Calculated properties

Q: What does SG4 give for TlIrTe2 (P-3m1, trigonal)?
A: The lowest q = 0 optical phonon frequency ν_opt (minus sign if imaginary) is 37.67 cm-1.

Q: What does MACE-MPA-0 (machine-learned potential) give for BaSrAg2Ga2 (P-3m1) (remark: without LO-TO splitting)?
A: The highest phonon wavenumber at q = 0 (without LO–TO splitting) is 134 cm-1.

Q: What does MACE-MPA-0 (machine-learned potential) give for akimotoite (MgSiO3) (R-3) (remark: without LO-TO splitting)?
A: The highest phonon wavenumber at q = 0 (without LO–TO splitting) is 752 cm-1.
In the lab, MgSiO3 (R-3) shows a highest zone-centre phonon of 802 cm⁻¹ (powder, 293 K, Raman spectroscopy).

Q: What does PET-MAD-S 1.6 (machine-learned potential) give for NaYSeTe (I212121, orthorhombic) (+0.8% (001) biaxial strain)?
A: The volume per atom is 33.4 Å3/atom.

Q: What does DFT-r2SCAN give for Al6BSb7 (R3m, rhombohedral)?
A: The volume per atom is 27.9 Å3/atom.

Q: What does DFT-r2SCAN give for CuHg2GaSe3S (P1, triclinic)?
A: The highest Γ-point phonon frequency of the simulation cell is 321.0 cm-1 and the mixing energy relative to CuHg2GaSe4 and CuHg2GaS4 in the I-4 structure is 2.206 meV per atom.

Task: estimate the M11 result for Rb4HCl3 (Cmmm) (at 8 GPa).
Answer: calculated smallest valence-to-conduction band gap at the same k-point 9.674 eV

Task: estimate the SevenNet-0 (machine-learned potential) result for Cd2BiSbO6 (R-3, rhombohedral).
Answer: volume per atom 14.8 Å3/atom

Q: What does PET-OMAD-S (machine-learned potential) give for TiNbVBi (I4/mmm, tetragonal) (-0.5% (100) biaxial strain)?
A: The lowest q = 0 optical phonon frequency ν_opt (minus sign if imaginary) is 59.63 cm-1.

Q: What does r2SCAN+rVV10 give for NaCl-type gallium antimonide?
A: The density of states within about 0.2 eV of the Fermi energy is 0.523 states/eV per atom and the average band velocity magnitude at E_F is 11.73 10⁵ m/s.

Q: What does SCAN give for InGaAlBP4 (I-4, tetragonal)?
A: The calculated electronic band gap is 1.44 eV.

Q: What does EAM (force field) give for β-tungsten (uniaxial strain ∥ [110]: -0.5%)?
A: The volume per atom is 15.2 Å3/atom.
Measurements on unstrained W (Pm-3n) find a volume of 16.42 Å³/atom (diffraction).

Task: estimate the DFT (LDA) result for Ti3VCr2N6 (C2/m, monoclinic) (remark: doubtful).
Answer: net magnetization 0.19 μ_B/atom

Task: estimate the GFN1-xTB (tight binding) result for SnSi5C6 (Pmm2, orthorhombic).
Answer: calculated smallest valence-to-conduction band gap at the same k-point 1.875 eV

Q: What does SOGGA11 give for CsAgF5 (C2/m)?
A: The volume per atom is 23.9 Å3/atom.

Q: What does AM05 give for NiCoS2 (R-3m, rhombohedral)?
A: The volume per atom is 14.6 Å3/atom.

Task: estimate the MACE-MPA-0 (machine-learned potential) result for Y4LiZn (P4/mmm, tetragonal).
Answer: ΔH_f -0.08 eV atom⁻¹

Task: estimate the r2SCAN+rVV10 result for V3Cr4W5 (Imm2).
Answer: volume per atom 13.7 Å3/atom

Q: What does revTPSS give for RbKZnO2 (I4mm)?
A: The hole effective mass (harmonic mean over directions) is 2.245 m_e.

Task: estimate the DFT-PBEsol result for YSc3As3S (Amm2, orthorhombic).
Answer: ΔH_f -1.62 eV atom⁻¹

Task: estimate the DFT-PBEsol result for ZnCdSn3O8 (Cm, monoclinic) (remark: doubtful).
Answer: static dielectric constant ε_0 11.6

Q: What does DFT-HSE06 give for Cd2Mg3ZnO6 (P1)?
A: The calculated electronic band gap is 2.76 eV.

Task: estimate the DFT-PBEsol result for Sn2Zn2Se3Te (Cm, monoclinic).
Answer: ΔH_f -0.39 eV atom⁻¹

Q: What does DFT-HSE06 give for Nb5In (P4/mmm, tetragonal) (remark: doubtful: it includes the strain energy of another functional's geometry)?
A: The ΔH_f is -0.05 eV atom⁻¹.

Q: What does DFT-r2SCAN give for Ba2HfS4 (I4/mmm) (-2.25% biaxial strain in the (001) plane, other dimensions held) (remark: doubtful)?
A: The static dielectric constant ε_0 is 25.9.

Q: What does DFT-HSE06 give for molybdenum phosphide (P-6m2, hexagonal) (-3% (11-20) biaxial strain)?
A: The lowest q = 0 optical phonon frequency ν_opt (minus sign if imaginary) is 446.1 cm-1.

Q: What does DFT-PBEsol give for MgZnCd2Te4 (Cm, monoclinic)?
A: The volume per atom is 32.3 Å3/atom.

Q: What does MACE-MPA-0 (machine-learned potential) give for BaLaCu2Sn2 (P-3m1, trigonal) (remark: without LO-TO splitting)?
A: The highest phonon wavenumber at q = 0 (without LO–TO splitting) is 153 cm-1.

Q: What does DFT-PBEsol give for Nb3Mo2WB6 (C2, monoclinic)?
A: The lowest q = 0 optical phonon frequency ν_opt (minus sign if imaginary) is 162.5 cm-1.

Task: estimate the PET-OMat-S (machine-learned potential) result for Sr3CuAg2As3 (R32, rhombohedral).
Answer: aggregate shear-wave velocity V_S 2.213 km s⁻¹ and Debye temperature from elastic constants 250.7 K

Task: estimate the mBEEF result for CaCu4Sn (F-43m).
Answer: volume per atom 15.6 Å3/atom

Q: What does DFT-r2SCAN give for B2 CoGa (uniaxial strain ∥ [001]: -1%)?
A: The calculated density is 9.309 g/cm3, the average nearest-neighbor distance is 2.461 Å, the distance from gallium to the closest atom in its first coordination shell is 2.461 Å, the distance from Ga to its farthest first-shell neighbor is 2.461 Å and the mean transverse normal strain is 0.381 %.